DFT results

With LMBJ, we obtain for ordered Cd0.5Zn0.5Se (space group Pmc21, no. 26) a calculated bandgap of 2.3 eV. Experimentally, Cd0.5Zn0.5Se (alloy, F-43m) has a band gap of 2.1 eV (experimental value quoted from Adachi's 2009 compilation).

With SG4, we obtain for Ba2BiOPZn2 (space group Cm, no. 8) a calculated bandgap of 0.2 eV.

Calculations on CaPbZn2O2S2 (space group P3m1) with HSE06 yield a calculated bandgap of 3.4 eV.

With evGW0@PBEsol, we obtain for ordered Sr0.5Ca0.5S2 (space group P4/nbm, no. 125) a calculated bandgap of 2.8 eV.

Calculations on S3Zr (space group P21/m, no. 11) ([001] axis strained uniaxially by -0.75%) with r2SCAN+D3(BJ) yield a calculated bandgap of 1.5 eV. When unstrained S3Zr (P21/m) is measured, the band gap is 1.91 eV.

With B3PW91, we obtain for HfN2S2Y2 (space group I4/mmm, no. 139) a calculated bandgap of 2.1 eV.

Calculations on Hf2InC MAX phase (space group P63/mmc) (-1% uniaxial strain along [1-100]) with PBEsol yield a calculated bandgap of 0.0 eV. When unstrained Hf2InC (211 MAX phase, P63/mmc) is measured, the band gap is 0 eV (a metal, no gap).

With PBEsol, we obtain for AlAs2Ga4N3 (space group Cm, no. 8) a calculated bandgap of 0.0 eV.